Cr2TaMoC4 (chromium tantalum molybdenum carbide) [Cm]; DFT (PBEsol); volume: 9.5 Å³ per atom
NpN (neptunium nitride) [P6_3mc]; PET-OMat-S (machine-learned potential); volume: 18.2 Å³ per atom
Ta-Co-Mo-Al compound Ta3Co7MoAl [P3m1]; HSE06 hybrid DFT (remark: doubtful); volume: 13.8 Å³ per atom
Ti2MoGe6 (titanium molybdenum germanide) [C222], (001)-plane biaxial strain: -0.5%; DFT-LDA; volume: 14.7 Å³ per atom
ordered Sn2CdSe1.5Te1.5 [P2/m], at a pressure of 2 GPa; DFT (PBEsol); volume: 26.4 Å³ per atom
Au-In compound Au5In [P4/mmm]; HSE06 hybrid DFT; volume: 18.6 Å³ per atom
Rb2Ag2ZrSe4 (rubidium silver zirconium selenide) [C222]; DFT (PBEsol); volume: 29.0 Å³ per atom
Au-Sn-Bi compound AuSnBi [I4mm]; rev-vdW-DF2; volume: 25.2 Å³ per atom
Fe-Co compound Fe5Co2 [C2/m], uniaxial [010] strain of -1.5%; EAM (force field); volume: 11.5 Å³ per atom
Ti2VPtN (titanium vanadium platinum nitride) [P4/mmm], (110)-plane biaxial strain: -1%; PET-OMAD-S (machine-learned potential); volume: 12.6 Å³ per atom
ordered Mg0.25Hg0.75S [R3m], uniaxial [1-100] strain of +1%; r2SCAN meta-GGA; volume: 25.3 Å³ per atom
ordered CsEuAs0.5Sb0.5 [P4mm]; DFT (PBEsol); volume: 40.3 Å³ per atom
GePb8C3 [P3m1]; rev-vdW-DF2; volume: 26.5 Å³ per atom
AsNS2F6 [C2/m]; r²SCAN+D3(BJ); volume: 15.2 Å³ per atom
SnPd [Pnma]; r2SCAN meta-GGA; volume: 19.5 Å³ per atom; vs measured: volume 18.74 Å³/atom (diffraction)
Ta5Sb [P2/m]; MS-B86bl; volume: 18.2 Å³ per atom
Co2C [Pnnm], +1.6% uniaxial strain along [001]; r2SCAN meta-GGA; volume: 9.0 Å³ per atom; vs measured: unstrained Co2C (Pnnm): volume 9.38 Å³/atom (diffraction)
D03 Fe3Si, uniaxial [001] strain of +1.2%; PET-OMat-S (machine-learned potential); volume: 10.9 Å³ per atom; vs measured: unstrained Fe3Si (Fm-3m): volume 11.24 Å³/atom (diffraction)
Hf-Ru compound Hf15Ru [Pm-3m]; SG4; volume: 20.9 Å³ per atom
Rh7Ag [Fm-3m]; PET-OMAD-S (machine-learned potential); volume: 13.8 Å³ per atom
CuAl2-type FeSn2; r²SCAN+rVV10 (remark: doubtful); volume: 19.0 Å³ per atom; vs measured: volume 18.97 Å³/atom (diffraction)
C4F6 [R-3m], (0001)-plane biaxial strain: +2%; SevenNet-l3i5+D3(BJ) (machine-learned potential); volume: 13.5 Å³ per atom
Cr-Fe compound Cr2Fe [Fmmm]; r2SCAN meta-GGA; volume: 11.3 Å³ per atom
Ag2ScAlO4 (silver scandium aluminum oxide) [P2/m]; SevenNet-0 (machine-learned potential); volume: 12.8 Å³ per atom